## Ag6Mo2O7IF3 in P3m1, no. 156
r2SCAN meta-GGA results
strain at the best match to Si(111) that keeps its symmetry: 0.7 %
smallest cell that fits Si(111) within 2%: 51 Å²
strain at the best simple match to Si(111) that keeps its symmetry: 0.7 %
strain at the best simple match to Si(111): 0.7 %

## orthorhombic MnP in Pnma
r2SCAN meta-GGA results
volume: 12.3 Å³ per atom
measured: volume = 12.34 Å³/atom (diffraction)

## MnBe in Pm-3m, no. 221, compare: mixture
RPBE against the same mixture results
energy in RPBE above the mixture of its competing phases: 59 meV per atom

## ScMnAsO in P4/nmm, no. 129
r²SCAN+rVV10 results
net moment: 0.00 μB per atom

## HfOs in Pm-3m, no. 221
r2SCAN meta-GGA results
bulk modulus: 237 GPa

## BaSr2AlO4F in I4/mcm, no. 140
r2SCAN meta-GGA results
strain at the best match to Si(001) that keeps its symmetry: 11.6 %
smallest cell that fits Si(001) within 2%: 163 Å²
strain at the best simple match to Si(001) that keeps its symmetry: 11.6 %
strain at the best simple match to Si(001): 11.6 %

## Co3Si in P63/mmc, no. 194, double counting: fixed, kelvin: 600
PBEsol+DMFT at 600 K with a fixed double counting results
magnetic ions' share of the states at the poorer edge of the gap by DMFT, taken as 0 if there is no gap or a wide band sets it: 0.0 %

## BaFe2O4 in P6322
r2SCAN meta-GGA results
net moment: 0.00 μB per atom

## LiF in P63/mmc, no. 194
r2SCAN meta-GGA results
volume: 8.0 Å³ per atom
measured: LiF (Fm-3m): volume = 8.17 Å³/atom (diffraction)

## Sr2Co2O5 in Ima2, no. 46
r2SCAN meta-GGA results
calculated band gap: 0.00 eV

## BaFe2As2 in I4/mmm
r2SCAN meta-GGA results
volume: 21.5 Å³ per atom
measured: volume = 20.43 Å³/atom (293 K, diffraction)

## MnFe6PtN2 in P4/mmm, no. 123
r2SCAN meta-GGA results
largest atomic moment: 3.14 μB
magnetisation: 2.10 T
size of the spin polarisation at Fermi level: 62 %
lead of parallel spins over the best other order: 14.2 meV per magnetic atom

## Mn2Ni3Ge in I4/mmm, no. 139
r2SCAN meta-GGA results
density: 8.15 g/cm³
cohesive energy: 4.33 eV/atom
states at Fermi level: 0.52 per eV per atom

## MnO in I-4m2, no. 119
r2SCAN meta-GGA results
energy of formation: -1.91 eV per atom
measured: MnO (Fm-3m): formation enthalpy = -385.2 kJ/mol (powder, tabulated thermochemical value)

## Heusler Co2MnSi
r2SCAN meta-GGA results
volume: 10.9 Å³ per atom
measured: volume = 11.09 Å³/atom (diffraction)

## LiSrFeAs2 in P3m1, no. 156
r2SCAN meta-GGA results
volume: 22.2 Å³ per atom

## Mn3Ni4Ga in P4/mmm, no. 123
r2SCAN meta-GGA results
density: 7.95 g/cm³
energy above competing phases: 19 meV/atom
cohesive energy: 4.21 eV/atom
states at Fermi level: 0.37 per eV per atom

## La2Co2Br in P-6m2
r2SCAN meta-GGA results
volume: 24.9 Å³ per atom

## LaMn2O6 in P-31m
r2SCAN meta-GGA results
strain at the best simple match to Ni(111) that keeps its symmetry: 0.1 %

## MnFe2Se3 in I-4m2, no. 119
r2SCAN meta-GGA results
net moment: 0.00 μB per atom

## SrH2SiO4 in I-42d, no. 122
r2SCAN meta-GGA results
net moment: 0.00 μB per atom

## MnNi3Ga in I4mm
r2SCAN meta-GGA results
density: 8.60 g/cm³
energy above competing phases: 28 meV/atom
cohesive energy: 4.31 eV/atom
states at Fermi level: 0.56 per eV per atom

## Sr3NiO4 in Pm-3m, no. 221
r2SCAN meta-GGA results
volume: 15.4 Å³ per atom

## ZrOs in Pm-3m
r2SCAN meta-GGA results
bulk modulus: 220 GPa

## CrMoO3 in R-3
r²SCAN+U results
energy of formation: -2.15 eV per atom

## MnCo5BeSi in P4/mmm
r2SCAN meta-GGA results
largest atomic moment: 3.10 μB
magnetisation: 1.38 T
size of the spin polarisation at Fermi level: 69 %
lead of parallel spins over the best other order: 111 meV per magnetic atom

## Ba2MgO2Cl2 in I4/mmm
HSE06 hybrid DFT results
calculated band gap: 4.79 eV

## tetragonal perovskite SrHfO3
DD-r²SCANH with spin-orbit coupling results
calculated band gap: 6.74 eV
measured: SrHfO3 (cubic perovskite, Pm-3m): band gap = 6.1 eV

## Y2Mn2GaSi in P4mm, no. 99
r2SCAN meta-GGA results
density: 5.32 g/cm³
energy above competing phases: 5 meV/atom
cohesive energy: 4.29 eV/atom
states at Fermi level: 0.63 per eV per atom

## ThMnSiO in P4/nmm, no. 129
r2SCAN meta-GGA results
strain at the best match to Fe(001) that keeps its symmetry: 1.3 %
smallest cell that fits Fe(001) within 2%: 16 Å²
strain at the best simple match to Fe(001) that keeps its symmetry: 1.3 %
strain at the best simple match to Fe(001): 1.3 %

## K6CrMoO7F4 in P3m1
r2SCAN meta-GGA results
net moment: 0.00 μB per atom

## MnCl in I4/mmm
r²SCAN+U+rVV10 results
net moment: 0.00 μB per atom